First-principles data

[PBE] rock-salt yttrium nitride in Fm-3m: theoretical smallest direct gap = 0.526 eV [expt.: smallest direct gap = 1.45 eV (powder, optical absorption edge)]
[PET-OMAD-S (machine-learned potential)] ordered In0.8Ga0.2N in Imm2: volume = 14.6 Å³ per atom
[rigid-ion Morse (force field)] cubic barium zirconate, +0.8% biaxial strain parallel to (110): energy relative to the unstrained cell = 1.975 meV/atom, mean in-plane stress, positive in tension = 2.640 GPa
[PBEsol] MnFe2Pd4Co5 in Pmm2: density = 9.985 g/cm³, mean distance to the nearest neighbour = 2.514 Å, lattice constant a = 3.706 Å, lattice constant b = 3.715 Å, lattice constant c = 10.71 Å, mean distance from the Co site to its 12 nearest neighbours = 2.554 Å
[rVV10] GaB3N2Sb2 in Pmm2: formation energy = 0.50 eV per atom
[PBE] SrCo2O3 in Cmmm, +0.8% biaxial strain parallel to (010): lattice constant a = 3.865 Å, lattice constant b = 11.34 Å, lattice constant c = 3.713 Å, density = 5.170 g/cm³, mean distance to the nearest neighbour = 1.996 Å, shortest distance from Co to its first shell of neighbours = 1.843 Å
[PBEsol] ordered Mg0.5Zn0.5Se in Cm, +0.8% biaxial strain parallel to (100): hole mass (harmonic mean over directions) = 0.437 m_e, energy relative to the unstrained cell = 0.749 meV/atom, mean in-plane stress, positive in tension = 0.670 GPa
[PET-OMat-S (machine-learned potential)] ordered HgS0.6Se0.4 in Cm (remark: without LO-TO splitting): highest zone-center phonon frequency = 246 cm⁻¹
[PBE] Ga3PAs2 in P3m1, +1.5% (0001) biaxial strain, out-of-plane dimension fixed (remark: without LO-TO splitting): highest zone-center phonon frequency = 334 cm⁻¹
[HSE06] CuGaSeTe in I212121: theoretical smallest direct gap = 1.265 eV [expt.: CuGaSeTe (I-42d): band gap = 1.5 eV (film, optical transmittance and reflectance)]
[PBE] TiMoN2 in P63/mmc, +2% biaxial strain in the (0001) plane, other dimensions held: density of states within about 0.2 eV of the Fermi level = 0.626 states/eV per atom
[MACE-MPA-0 (machine-learned potential)] HfZr2Ni3Al3 in Amm2, +1.5% biaxial strain parallel to (001): energy relative to the unstrained cell = 4.512 meV/atom, mean in-plane stress, positive in tension = 2.950 GPa